DFT results

Sr2NiWO6 (I4/m) by r2SCANh => theoretical band gap 3.94 eV; vs observed: band gap 3.17 eV (powder, diffuse reflectance)
Zn4BeS5 (I-4m2) by G₀W₀@r2SCAN => theoretical excess of the least direct gap over the band gap by G0W0, before the exciton 0.00 eV
ZnPdSeO6 (P-31c) by r2SCAN+rVV10 => bulk modulus 164 GPa
CuAuAl2S4 (I-42m) by HSE06 hybrid DFT => formation energy -0.82 eV per atom
(221) Fe3Zn5 surface (Cmmm) by r2SCAN meta-GGA => work function 4.63 eV
TiMo3Mn2B4 (Amm2), j: 0.55, double counting: fixed, bands: pbesol, kelvin: 600 by PBEsol+DMFT at 600 K with J = 0.55 eV and a fixed double counting, paramagnetic => paramagnet's gap by DMFT 0.0 eV, mass enhancement by DMFT 1.72, electronic heat capacity coefficient γ by DMFT, per formula unit 46.0 mJ/(mol K²), paramagnet's largest lasting local moment along one axis by DMFT 0.89 μB, largest instantaneous local moment along one axis by DMFT 2.00 μB
CeFeCo (Imma) by the RPA on formation and cohesion (on r2SCAN's orbitals) (remark: from ferromagnetic hcp Co) => formation energy by the RPA -0.09 eV per atom
Cd4Se3S (P-43m) by r2SCAN+rVV10 => formation energy -0.74 eV per atom
hafnium diphosphide (Pnma) by the RPA on formation and cohesion (on r2SCAN's orbitals) => cohesive energy by the RPA 5.31 eV per atom, formation energy by the RPA -0.97 eV per atom
NaSnS2 (R-3m) by r2SCAN+rVV10 => density 3.95 g/cm³, energy above competing phases 88 meV/atom, cohesive energy 3.52 eV/atom, states at Fermi level 0.55 per eV per atom
InGeAs (Imm2) by HSE06 hybrid DFT => theoretical least direct gap 0.34 eV
Ca5Ni3 (I4/mcm) by r2SCAN meta-GGA => magnetic moment 0.00 μB per atom